{"compound": "CuMg2AlS4", "space_group": "I-4, no. 82", "method": "DFT (PBEsol)", "ΔH_f [eV atom⁻¹]": -1.12}
{"compound": "CuZn2GaTe4", "space_group": "I-42m, no. 121", "system": "biaxially strained by +1.6% in the (100) plane", "method": "GLLB-SC", "theoretical band-gap energy [eV]": 1.18}
{"compound": "CB4Cl6O", "space_group": "R3m, no. 160", "method": "rev-vdW-DF2", "theoretical band-gap energy [eV]": 3.98}
{"compound": "Ba2ZnAgN", "space_group": "P4/mmm, no. 123", "method": "DFT (r2SCAN)", "density of states N(E) averaged over approximately E_F ± 0.2 eV [states/eV per atom]": 0.609, "directionally averaged bare plasma frequency [eV]": 4.597, "bare in-plane plasma frequency ω_p,ab [eV]": 3.888, "free-carrier plasma energy in the c direction [eV]": 5.759, "bulk resistivity × MFP, directional mean [10⁻¹⁶ Ω m²]": 14.27, "basal-plane ρλ [10⁻¹⁶ Ω m²]": 19.31}
{"compound": "cubic KTaO3", "system": "shear strain of +1.2% between the [110] and [001] directions", "lab value": "unstrained KTaO3 (Pm-3m): smallest direct gap 4.35 eV (single crystal, spectroscopic ellipsometry)", "method": "r2SCAN0", "theoretical minimum direct energy gap [eV]": 5.202}
{"compound": "AlVO4", "space_group": "C2/m, no. 12", "method": "DFT (PBEsol)", "remark": "doubtful", "CBM effective mass [m_0]": 2.16}
{"compound": "TiGeSi2O8", "space_group": "Immm, no. 71", "system": "+1.6% biaxial strain parallel to (001), zero out-of-plane strain", "method": "DFT (r2SCAN)", "mean nearest-neighbour (NN) spacing [angstrom]": 1.834, "shortest Ge–X distance (X in the first shell) [angstrom]": 1.890, "longest Ge–X distance (X = first-shell neighbor) [angstrom]": 1.953}
{"compound": "BaSr2CaSe2S2", "space_group": "P2/m, no. 10", "method": "PET-OMat-S (machine-learned potential)", "volume [Å3/atom]": 30.1}
{"compound": "Ca2CuPt3", "space_group": "R-3m", "method": "DFT (PBEsol)", "polycrystalline shear wave velocity [km/s]": 2.257, "θ_D^el [K]": 288.5}
{"compound": "SrLaTi2O6", "space_group": "I-42m", "method": "hybrid DFT (HSE06)", "theoretical band-gap energy [eV]": 0.00}
{"compound": "LiCl", "space_group": "P63/mmc", "lab value": "LiCl (Fm-3m): static permittivity 11.05 (static)", "method": "DFT (r2SCAN)", "static dielectric constant": 20.5}
{"compound": "Al5As2Sb3", "space_group": "I-4m2, no. 119", "method": "DFT (r2SCAN)", "ΔH_f [eV atom⁻¹]": -0.38}
{"compound": "Zr3S3SeTe2", "space_group": "Cm, no. 8", "method": "HSE06+D3(BJ)", "theoretical band-gap energy [eV]": 0.84}
{"compound": "CdO", "space_group": "I4/m, no. 87", "lab value": "CdO (Fm-3m): volume 12.95 Å³/atom (diffraction)", "method": "CAM-B3LYP", "volume [Å3/atom]": 19.3}
{"compound": "MgCdS2", "space_group": "R3m, no. 160", "system": "biaxially strained by -0.75% in the (0001) plane", "method": "DFT (PBEsol)", "strain energy per atom [meV per atom]": 0.879, "mean in-plane stress σ_∥ (positive = tensile) [GPa]": -0.759}
{"compound": "Ti4Mo", "space_group": "I4/m, no. 87", "method": "DFT (r2SCAN)", "volume [Å3/atom]": 16.8}
{"compound": "Pb4SnSe2Te3", "space_group": "R3m, no. 160", "system": "-4.5% biaxial strain parallel to (0001), zero out-of-plane strain", "method": "DFT (PBEsol)", "remark": "without LO-TO splitting", "ω_max(Γ) [cm^-1]": 160}
{"compound": "NaSrP", "space_group": "P4/nmm, no. 129", "method": "DFT (PBEsol)", "wavenumber of the lowest-lying optical phonon at the Brillouin zone centre (negative if imaginary) [cm^-1]": 61.22}
{"compound": "Mg2ScWS3O3", "space_group": "P1", "method": "PET-OMAD-S (machine-learned potential)", "volume [Å3/atom]": 15.5}
{"compound": "PdPtBr6", "space_group": "R-3, no. 148", "method": "DFT (PBEsol)", "remark": "doubtful: a missing or small moment may come from starting with too little spin, or none", "density of states N(E) averaged over approximately E_F ± 0.2 eV [states/eV per atom]": 0.719}
{"compound": "YCuMnGe2", "space_group": "I-4m2, no. 119", "system": "uniaxial strain ∥ [110]: +1.5%", "method": "DFT (PBEsol)", "density of states N(E) averaged over approximately E_F ± 0.2 eV [states/eV per atom]": 0.522, "spin polarization near the Fermi level [%]": -26.64, "max. atomic spin moment m_s [μ_B]": 2.907, "strain energy per atom [meV per atom]": 1.407, "longitudinal stress in uniaxial tension (+) or compression (−) [GPa]": 1.822}
{"compound": "Nb2GaC MAX phase", "system": "biaxially strained by +1.2% in the (11-20) plane", "method": "PBEsol+DMFT", "maximum dynamically screened moment of a d shell in the paramagnetic state [μ_B]": 0.085, "instantaneous d-shell moment (maximum over sites) [μ_B]": 1.694, "effective mass enhancement": 1.083}
{"compound": "Zr4GeC2S", "space_group": "P-6m2, no. 187", "method": "rev-vdW-DF2", "volume [Å3/atom]": 15.9}
{"compound": "ErMnIr4", "space_group": "F-43m, no. 216", "system": "at the lattice parameters of ErMnCo4", "method": "hybrid DFT (HSE06)", "magnetic moment per atom [μ_B/atom]": 1.28}
{"compound": "SnHg4Se2Te3", "space_group": "R3m", "method": "DFT (PBEsol)", "theoretical band-gap energy [eV]": 0.00}
{"compound": "Hf4NiGa", "space_group": "I422, no. 97", "method": "DFT (PBEsol)", "second-order elastic constant C44 [GPa]": 40.49, "directionally averaged bare plasma frequency [eV]": 2.921, "bare in-plane plasma frequency ω_p,ab [eV]": 2.356, "free-carrier plasma energy in the c direction [eV]": 3.809, "bulk resistivity × MFP, directional mean [10⁻¹⁶ Ω m²]": 13.87, "basal-plane ρλ [10⁻¹⁶ Ω m²]": 18.45}
{"compound": "HfCuSn", "space_group": "P6_3mc, no. 186", "system": "uniaxial strain ∥ [1-100]: -2%", "method": "DFT (r2SCAN)", "average lateral strain [%]": 0.624}
{"compound": "InAl2P3", "space_group": "I-4m2", "method": "DFT (PBEsol)", "Hill-averaged shear modulus G_H [GPa]": 40.43, "Young's modulus (Voigt–Reuss–Hill average) [GPa]": 103.8, "second-order elastic constant C11 [GPa]": 143.2, "second-order elastic constant C12 [GPa]": 36.29, "second-order elastic constant C13 [GPa]": 61.93}
{"compound": "Ge2Sn5Si", "space_group": "Cmm2, no. 35", "system": "+3% biaxial strain parallel to (001), zero out-of-plane strain", "method": "DFT (r2SCAN)", "density of states N(E) averaged over approximately E_F ± 0.2 eV [states/eV per atom]": 0.096, "strain energy per atom [meV per atom]": 18.73, "mean in-plane stress σ_∥ (positive = tensile) [GPa]": 2.969}
{"compound": "NbSn2", "space_group": "I4/mcm, no. 140", "method": "vdW-DF2", "remark": "without LO-TO splitting", "ω_max(Γ) [cm^-1]": 187}
{"compound": "GdScO2", "space_group": "R-3m, no. 166", "system": "under 12 GPa pressure", "method": "hybrid DFT (HSE06)", "wavenumber of the lowest-lying optical phonon at the Brillouin zone centre (negative if imaginary) [cm^-1]": 135.1}
{"compound": "TaV2N3", "space_group": "R32", "method": "DFT (PBEsol)", "wavenumber of the lowest-lying optical phonon at the Brillouin zone centre (negative if imaginary) [cm^-1]": 296.5}